InAlCdO4 in R3m (on the lattice of InAlZnO4) was studied in DFT-PBE, where its calculated E$_g$^dir equals 1.470 eV. Within GW (G0W0@PBE), rutile TiO$_2$ in P4$_2$/mnm is found to have a calculated E$_g$^dir of 3.169 eV. Experiment gives TiO2 (P42/mnm) a smallest direct gap of 3.2 eV (rutile). Within HSE06@PBE, WO3 in Pm-3m (-1% biaxial strain in the (110) plane) is found to have a calculated E$_g$^dir of 3.113 eV. Experiment gives unstrained WO3 (P21/c) a smallest direct gap of 3.5 eV (direct optical gap, photoelectrochemical). Within GW (G0W0@PBE), ordered Ba$_{0.5}$Sr$_{0.5}$TiO$_3$ in Pm (at 6 GPa) is found to have a calculated E$_g$^dir of 3.821 eV. Experimentally, Ba0.5Sr0.5TiO3 (alloy, Pm-3m) has a smallest direct gap of 3.96 eV (film, optical transmittance). Zr$_2$PbSrO$_6$ in Pmm2 was studied in DFT-r2SCAN, where its calculated E$_g$^dir equals 3.878 eV. Within DFT-PBEsol, ordered Mg$_{0.5}$Zn$_{0.5}$O in P3m1 (+1.5% biaxial strain in the (0001) plane) is found to have a calculated E$_g$^dir of 1.683 eV. Experiment gives Mg0.5Zn0.5O (alloy, P63mc) a band gap of 4.5 eV (film). ordered InSe$_{0.5}$S$_{0.5}$ in P6$_3$mc (at 4 GPa) was studied in GW (G0W0@PBE), where its calculated E$_g$^dir equals 1.472 eV. GaN in P-6m2 was studied in GW (G0W0@PBE), where its calculated E$_g$^dir equals 2.737 eV. Experimentally, GaN (2H, P63mc) has a band gap of 3.4 eV.